Calculated properties

1. orthorhombic FeTe2: AM05 calculated E_g 0.00 eV [measured: band gap 0.92 eV (marcasite, polycrystal, thermal gap, from data above 600 K)]
2. anti-NiAs-type NbN (11-20) surface, 4.5 Å thick: PBE calculated E_g 0.00 eV [measured: bulk NbN (Fm-3m): band gap 0 eV (a metal, no gap)]
3. phenacite-type Ge3N4 (0001) surface, 7.7 Å thick: HSE06@PBE calculated E_g 1.95 eV
4. ordered Mg0.5Zn0.5O (11-20) surface (#160), 4.9 Å thick: WC calculated E_g 2.02 eV [measured: Mg0.5Zn0.5O (alloy): band gap 4.5 eV (film)]
5. KSbS2 (#15): PBEsol+D3 calculated E_g 1.29 eV [measured: band gap 1.67 eV (polycrystal, 300 K, database entry flagged as not calculated)]
6. BaSi, film with its surfaces parallel to the (001) planes, thickness ≈ 10 Å, Sr substituted for the outermost Ba: PBE calculated E_g 0.00 eV
7. rhombohedral LaAlO3 (R-3c): r2SCAN calculated E_g 4.40 eV [measured: band gap 5.6 eV (perovskite)]
8. BiSeI (010) surface (#62), 4.2 Å thick: HSEsol calculated E_g 2.75 eV [measured: bulk BiSeI (Pnma): optical gap 1.3 eV (light polarised E parallel to c)]
9. TaW2N3 (10-10) surface (#189), 12.9 Å thick: PBE calculated E_g 0.00 eV
10. Pt3SiGe (Cmcm): PBE calculated E_g 0.00 eV
11. Ba2F2ICl (P4mm): HSE06@PBE calculated E_g 5.49 eV
12. 3C-SiC (#216): PBE0@PBE calculated E_g 2.88 eV [measured: band gap 2.3 eV (β (cubic, 3C))]
13. AgCu (R-3m), (11-20) surface, 9.6 Å film: PBEsol calculated E_g 0.00 eV
14. rutile (TiO2), (100) surface plane, 4.6 Å thick: PW91 calculated E_g 3.26 eV [measured: bulk TiO2 (rutile, P42/mnm): band gap 3.0 eV (bulk)]
15. NaLaO2 (110) surface (#141), 5.1 Å thick: PBE+rVV10L calculated E_g 1.06 eV
16. ordered Ca3Sn0.5Ge0.5O (#225): PBEsol+D3 calculated E_g 0.00 eV
17. NiO (101) surface (#131), 12.1 Å thick: RPBE calculated E_g 0.00 eV [measured: bulk NiO (rock-salt): band gap 4.0 eV (approximate)]
18. YSc5N6 (C2/m): PBE (remark: doubtful: the gap is so narrow that the bands may be crossed or inverted) calculated E_g 0.03 eV
19. Al2InB3Sb5As (#1): HSE06 calculated E_g 0.47 eV
20. CsSbF6 (11-20) surface (#148), 12.2 Å thick: HSE06@PBE calculated E_g 7.40 eV
21. Ba2ScCAs (11-20) surface (#187), 4.2 Å thick: PBE calculated E_g 0.00 eV
22. MnBi (11-20) surface (#194), 8.6 Å thick: LDA calculated E_g 0.00 eV [measured: bulk MnBi (low-temperature phase, NiAs type, P63/mmc): band gap 0 eV (metallic, no gap)]
23. HfGeSi4N8 (#6): r2SCAN0 calculated E_g 5.32 eV
24. Ga2Se3, (010) film, about 12 Å thick, with Te for the outermost Se: PBE0@PBE calculated E_g 2.69 eV
25. ZrO2 (#29): LDA calculated E_g 3.76 eV [measured: ZrO2 (phase not stated): band gap 5.8 eV (gate oxide)]
26. InAlSe3 (#161): r2SCAN calculated E_g 0.82 eV
27. Sb2SSeTe (#160), two-dimensional (2D) nanosheet, 2 ML: HSE03 calculated E_g 0.88 eV
28. monoclinic HfO2 (P21/c), (010) surface, 5.2 Å film: HSE06@PBE calculated E_g 3.43 eV [measured: bulk HfO2 (monoclinic, P21/c): band gap 5.8 eV]
29. BaSrHf2O6 (P4/mmm): HSE06@PBE calculated E_g 5.44 eV
30. InAl2 (P-3m1), (10-10) surface, 13.3 Å film: PBE+D3(BJ) calculated E_g 0.00 eV
31. theta-Al2O3: HSE06@PBE calculated E_g 6.38 eV [measured: band gap 7.4 eV (θ)]
32. GeSc2Te4 (I-4m2), (100) surface, 8.9 Å film: HSE03 calculated E_g 0.99 eV